Calculated properties

1. rhombohedral BaSc2B2O7 (R32, No. 155): DFT-LDA volume 17 Å^3/atom
2. orthorhombic ZnGeN2 (Pna21, No. 33): GGA-PBE computed Eg 1.7 eV; vs measured: band gap 3.4 eV (vapor-liquid-solid grown, photoluminescence)
3. trigonal PbPtS4 (P-3m1, No. 164): r2SCAN+rVV10 (remark: doubtful: it relaxed to a cell whose proportions differ from the given one's by over 8%) formation energy -0.3 eV atom⁻¹
4. In2AlN3 (P-3m1): WC computed Eg 0.9 eV
5. orthorhombic IrCo2NiAl4 (Pmmm, No. 47): GGA-PBE average DOS within approximately ±0.2 eV of the Fermi level 0.421 states/eV per atom, spin polarization P close to the Fermi level 13.50 %, maximum site-projected spin moment 0.427 Bohr magnetons
6. fcc Cu, +2% isotropic strain within the (001) plane: EAM (force field) volume 12 Å^3/atom; vs measured: unstrained Cu (Fm-3m): volume 11.81 Å³/atom (diffraction)
7. cubic Ga2O3 (Ia-3, No. 206): GGA-PBEsol computed Eg 2.5 eV; vs measured: Ga2O3 (C2/m): band gap 4.8 eV
8. MgZnO2 (P3m1), +1.6% biaxial strain in the (0001) plane: RPBE (remark: without LO-TO splitting) highest optical phonon frequency at Γ 500 cm⁻¹
9. zincblende InP (F-43m, No. 216), -1% isotropic strain within the (001) plane: rev-vdW-DF2 volume 26 Å^3/atom; vs measured: unstrained InP (F-43m): volume 25.27 Å³/atom (diffraction)
10. tetragonal PtFeCo3Ni3 (P4mm, No. 99): AM05 volume 11 Å^3/atom
11. wurtzite InAs (P63mc, No. 186): PBE+D3(BJ) (remark: doubtful) elastic stiffness constant C44 19.67 GPa, Poisson's ratio from the Hill-averaged bulk and shear moduli 0.311, empirically estimated Vickers hardness 3.501 GPa, longitudinal sound velocity vl (polycrystalline) 3.934 km s⁻¹, shear sound speed (polycrystalline) 2.059 km s⁻¹, elastic-constant Debye temperature TD 223.7 K; vs measured: InAs (F-43m): Poisson's ratio 0.28 (polycrystal), Knoop hardness 380 kgf/mm² (25 g load, orientation-dependent), longitudinal speed of sound 4.2 km/s, transverse speed of sound 2.35 km/s; InAs (zincblende, F-43m): Debye temperature 251 K (0 K, from elastic constants)
12. MnZn (Pm-3m): GGA-PBE average DOS within approximately ±0.2 eV of the Fermi level 0.493 states/eV per atom, ⟨vF⟩ 2.889 10⁵ m/s, spin polarization P close to the Fermi level -52.60 %, maximum site-projected spin moment 2.727 Bohr magnetons; vs measured: Mn0.50Zn0.50 (alloy, β1, CsCl type, Pm-3m): ordered moment 3.4 μB (for Mn, canted, total Mn moment, neutron diffraction)
13. W2Se3Te (P3m1), at 8 GPa: rev-vdW-DF2 electron band mass 0.38 mₑ
14. SiGe (Pmna): GW (G0W0@PBE) computed min. direct gap 1.018 eV
15. rhombohedral SrZrN2 (R-3m, No. 166), -2.4% isotropic strain within the (0001) plane: PET-MAD-S 1.6 (machine-learned potential) lowest zone-center optical phonon frequency (negative if imaginary) 117.4 cm⁻¹
16. monoclinic ScInAl2N4 (P2/m, No. 10): PET-OMAD-S (machine-learned potential) (remark: without LO-TO splitting) highest optical phonon frequency at Γ 668 cm⁻¹
17. MgS (R3m): GGA-PBEsol volume 23 Å^3/atom; vs measured: MgS (Fm-3m): volume 17.61 Å³/atom (diffraction)
18. MnBiSbTe4, freestanding sheet: GGA-PBEsol lattice parameter along the a axis 4.214 Å, nearest-neighbor distance averaged over all atoms 2.928 Å, separation of the outermost nuclei along the surface normal 10.66 Å
19. Ge3N4 (P31c): r²SCAN lattice parameter along the a axis 8.223 Å, lattice constant c 5.946 Å, theoretical density 5.225 g cm⁻³, nearest-neighbor distance averaged over all atoms 1.834 Å, min. NN distance for Ge 1.826 Å; vs measured: a = 8.202, c = 5.941 Å (powder), density 5.25 g/cm³ (α)
20. orthorhombic KLaSn2O6 (Cmmm, No. 65), in the KLaTi2O6 lattice: GGA-PBEsol elastic-constant Debye temperature TD 576.5 K
21. hexagonal TiTaAlC (P-6m2, No. 187), at 8 gigapascals: PBEsol+SOC average DOS within approximately ±0.2 eV of the Fermi level 0.327 states/eV per atom
22. rhombohedral BiRuO3 (R3c, No. 161), (0001) in-plane biaxial strain of +1.6%, no out-of-plane cell relaxation: GGA-PBE nearest-neighbor distance averaged over all atoms 2.155 Å, shortest O–X distance (X in the first shell) 2.089 Å, longest center-to-vertex distance in the O coordination polyhedron 2.103 Å
23. Pb2ZrTiO6 (P4/mmm), started as P4/mmm: LAK formation energy -2.7 eV atom⁻¹
24. TaGaAs (C2): GGA-PBE (remark: doubtful: it includes the strain energy of another functional's geometry) formation energy -0.2 eV atom⁻¹
25. orthorhombic HfZrTi2O8 (Imm2, No. 44), (001) in-plane biaxial strain of +1.6%, no out-of-plane cell relaxation: MACE-MPA-0 (machine-learned potential) strain energy Es 7.248 meV atom⁻¹, average in-plane stress (σxx + σyy)/2 (tensile > 0) 5.878 GPa
26. cubic Na2LiScF6 (Fm-3m, No. 225): PET-OMAD-S (machine-learned potential) volume 12 Å^3/atom
27. fcc Au: SevenNet-0 (machine-learned potential) G_VRH 7.97 GPa, aggregate Young's modulus Y (VRH) 23.45 GPa, elastic stiffness constant C11 143.6 GPa, elastic stiffness constant C12 130.3 GPa, elastic stiffness constant C44 9.01 GPa, Poisson's ratio from the Hill-averaged bulk and shear moduli 0.471; vs measured: shear modulus 28.5 GPa (polycrystal, hard drawn), Young's modulus 74.5 GPa (fcc), C11 186 GPa (fcc), C12 157 GPa (single crystal, 298 K, adiabatic), C44 45.4 GPa (single crystal, 0 K), Poisson's ratio 0.42
28. C15 SrIr2: PW91+SOC average DOS within approximately ±0.2 eV of the Fermi level 1.035 states/eV per atom
29. trigonal AlInGa2O6 (P-3m1, No. 164): GGA-PBEsol formation energy -2.1 eV atom⁻¹
30. orthorhombic CoPt2Ni (Pmmm, No. 47), -1.5% isotropic strain within the (100) plane: PET-OMat-S (machine-learned potential) volume 13 Å^3/atom
31. Hg2Cd5S6Te (R3m): PBE+D3 G_VRH 13.78 GPa, aggregate Young's modulus Y (VRH) 38.06 GPa, elastic stiffness constant C11 77.68 GPa, elastic stiffness constant C12 44.75 GPa, elastic stiffness constant C13 38.15 GPa, elastic stiffness constant C33 83.51 GPa
32. monoclinic ScGa2B3N6 (Cm, No. 8): HSEsol computed min. direct gap 3.963 eV